formula; space group; system; theory; remark; result; lab value
Zr₂S₂TeSe; -; two-dimensional crystal; PW91; -; ionization potential (IP) 5.34 eV; -
PdNiGe₂; Pmn2₁, No. 31; -; MACE-MPA-0 (machine-learned potential); -; lowest ω_opt(Γ) (< 0 if imaginary) 78.08 cm-1; -
zinc blende indium antimonide; -; -; DFT (LDA); -; volume 33.7 Å³ per atom; volume = 34.12 Å³/atom (diffraction)
galena (PbS); Fm-3m; (110) surface, 10.6 Å film; DFT (r2SCAN); -; conduction band minimum below the vacuum level 4.20 eV; PbS (Fm-3m): electron affinity = 4.6 eV (300 K)
laurionite-type HPbOBr(100) slab; -; film 3.6 angstroms in thickness; DFT (r2SCAN); -; surface energy σ 0.33 J m⁻²; -
chalcopyrite silver gallium sulfide(110) slab; I-42d, No. 122; film 5.9 angstroms in thickness; AM05; -; ionization potential (IP) 5.83 eV; -
cadmium selenide(110) slab; Fm-3m, No. 225; film 4.0 angstroms in thickness; RPBE; -; conduction band minimum below the vacuum level 4.03 eV; CdSe (P63mc): electron affinity = 4.95 eV (approximate value)
In₂GaP₂As(010) slab; Imm2, No. 44; film 8.3 angstroms in thickness; PBEsol+D3; -; conduction band minimum below the vacuum level 4.13 eV; -
BVS4; I-4; (100) surface, 12.6 Å film; DFT (r2SCAN); doubtful: it includes the strain energy of another functional's geometry; surface energy σ 0.31 J m⁻²; -
BeSiCTe; R3m, No. 160; two-dimensional crystal, 4-layer stack; DFT (LDA); doubtful; electron work function 5.25 eV; -
Cd₂H₃F; Pn-3m, No. 224; -; PET-MAD-S 1.6 (machine-learned potential); -; heat of formation -0.20 eV per atom; -
delafossite PdCoO₂(11-20) slab; -; film 7.0 angstroms in thickness; DFT-PBE; doubtful: it includes the strain energy of another functional's geometry; surface energy σ 1.51 J m⁻²; -